Task: estimate the r2SCAN result for the (110) surface of Tl2Pt2O7 (Fd-3m).
Answer: surface energy 1.6 J/m²

Task: estimate the r2SCAN+U result for TiFeBiSrO6 (P2_1).
Answer: largest atomic moment 3.93 μB, magnetisation 0.00 T and lead of parallel spins over the best other order -14 meV per magnetic atom

Q: What does r2SCAN+rVV10 give for CaBa2TeO6 (Fm-3m)?
A: The theoretical least direct gap is 4.24 eV.

Q: What does band alignment in G0W0 (on r2SCAN's bands) give for the (010) face of alumotantite (TaAlO4) (atoms: as cut)?
A: The ionisation energy by G0W0 is 7.11 eV and the electron affinity by G0W0 is 1.57 eV.

Task: estimate the r2SCAN+U+rVV10 result for double perovskite Ba2NiMoO6 (Fm-3m).
Answer: density 6.72 g/cm³ and energy above competing phases -34 meV/atom

Q: What does r2SCAN+rVV10 give for Bi7Ge8TaTe20 (Cm)?
A: The shear modulus is 19 GPa and the Young's modulus is 47 GPa.

Q: What does r2SCAN give for γ′-Co3Ti?
A: The volume is 12 Å³ per atom.
As measured, it has a volume of 11.80 Å³/atom (diffraction).

Task: estimate the r2SCAN result for B2 ScZn (Pm-3m).
Answer: density 4.96 g/cm³, energy above competing phases -56 meV/atom, cohesive energy 3.16 eV/atom and states at Fermi level 0.75 per eV per atom

Task: estimate the r2SCAN+rVV10 result for AlY2Te (Cmcm).
Answer: density 5.10 g/cm³, energy above competing phases -19 meV/atom, cohesive energy 4.80 eV/atom and states at Fermi level 0.60 per eV per atom

Task: estimate the r2SCAN result for Ir5FeMg2B2 (P4/mbm).
Answer: shear modulus 121 GPa and Young's modulus 311 GPa

Q: What does r2SCAN+rVV10 give for GaPr3O6 (Cmc2_1)?
A: The volume is 15 Å³ per atom.

Q: What does r2SCAN give for ordered HgTe0.25Se0.75 (Pmn2_1)?
A: The energy of formation is -0.2 eV per atom.

Task: estimate the RPA, on RPBE's structures result for pyrite-type PdSe2 (100).
Answer: adsorption energy of OH in the RPA 1.48 eV, adsorption energy of O in the RPA 1.98 eV and adsorption energy of O less that of OH in the RPA 0.49 eV

Task: estimate the r2SCAN result for Pt7Mg12Ca2 (P-6).
Answer: net moment 0.0 μB per atom

Task: estimate the r2SCAN result for a neutral O vacancy in La3ScO6 (Ia-3).
Answer: change of the net moment by a vacancy 0.00 μB

Q: What does r2SCAN give for BeCdSe2 (Pna2_1)?
A: The electronic permittivity by r2SCAN is 6.07.

Task: estimate the HSE06 result for CrBaF5 (P2_12_12_1).
Answer: theoretical band gap 5.9 eV

Task: estimate the r2SCAN result for Ir5Mg2GeB2 (P4/mbm).
Answer: lowest plasma frequency of any direction 3.12 eV, highest plasma frequency of any direction 4.98 eV, plasma frequency along a 3.12 eV, plasma frequency along b 3.12 eV, plasma frequency along c 4.98 eV and root-mean-square Fermi velocity 7.79 10⁵ m/s

Q: What does LDA give for Sc4HfN5 (Immm)?
A: The density is 6.54 g/cm³, the energy above competing phases is 6 meV/atom and the states at Fermi level is 0.13 per eV per atom.

Q: What does r2SCAN+rVV10 give for Ni2CrTe3 (P21/m)?
A: The volume is 22 Å³ per atom.

Task: estimate the r2SCAN result for the (11-20) surface of MgAl2Ge2 (P-3m1) (slab: large).
Answer: adsorption energy of O by r2SCAN -1.18 eV

Q: What does r2SCAN, against HSE06's band edges give for the N interstitial in Ruddlesden-Popper ZrBa2O4?
A: The defect's donor level, below the conduction-band bottom is 2.54 eV, the defect's acceptor level, above the valence-band top is 2.84 eV and the defect's deepest level, from the nearer band edge is 2.07 eV.

Q: What does PBEsol give for SnIrMg2 (P6_3/mmc)?
A: The energy of formation is -0.4 eV per atom.

Q: What does r2SCAN give for Sc7TiB16 (P6/mmm)?
A: The density is 3.76 g/cm³, the energy above competing phases is 9 meV/atom, the cohesive energy is 6.40 eV/atom and the states at Fermi level is 0.27 per eV per atom.